DFT-r2SCAN gives Ti2NiAl3 in P4/mmm a net magnetic moment μ of 0.0 μ_B/atom.
RPBE gives the (0001) facet of Zr2InC MAX phase (remark: on the Zr side of (0001), nearest to Zr) a dissociative adsorption barrier of gas-phase N2 (RPBE) of 0.04 eV.
r2SCAN+U+rVV10 gives TiV2O4 in Fd-3m a formation enthalpy of -2.7 eV/atom.
PET-MAD predicts that the (110) facet of SrPdIn2 in Cmcm has a ΔE_ads of undissociated H2 (relaxed and computed with an ML potential) of -0.15 eV.
DFT-r2SCAN predicts that MgZn4S5 in Cmc21 has a formation enthalpy of -1.1 eV/atom.
DFT-r2SCAN gives the (010) facet of La2Pd3Cd in Pmc21 an E_surf of 1.0 J/m^2.
DFT-r2SCAN predicts that the (110) surface of LiAlTe2 in I-42d has an E_vac − E_VBM of 6.0 eV.
DFT-r2SCAN gives Sc5Zr5Ga6 in Amm2 (remark: 38% if the elements aren't told apart) an area fraction of the dominant facet family in the Wulff shape of 19 %.
DFT-r2SCAN predicts that the (111) surface of Bi2O2(SO4) in P21/c (remark: perhaps lowered by a distortion) has an E_surf of 0.3 J/m^2.
DFT-r2SCAN gives a neutral O vacancy in Gd2Si2O7 in P21/c (O-rich) an E_f of 5.7 eV.
DFT-r2SCAN gives Hf2ZrGe2 in P4/mbm a formation enthalpy of -0.8 eV/atom.
Experiment gives YCu (Pm-3m) a formation enthalpy of -39 kJ/mol. DFT-r2SCAN gives FeB-type YCu in Pnma a formation enthalpy of -0.2 eV/atom.
DFT-r2SCAN gives the (10-10) facet of Pd5AuIn3 in P63/mcm a workfunction of 4.6 eV.
DFT-r2SCAN gives Fe4Al3 in I4/mmm a formation enthalpy of -0.2 eV/atom.
DFT-r2SCAN gives the (100) surface of Pd4S in P-421c an E_surf of 1.2 J/m^2.
DFT-HSE06 predicts that AgCuAl2Te4 in I-4 has a calculated Eg (direct) of 2.08 eV and a bandgap calculated with spin–orbit coupling (SOC) of 1.86 eV.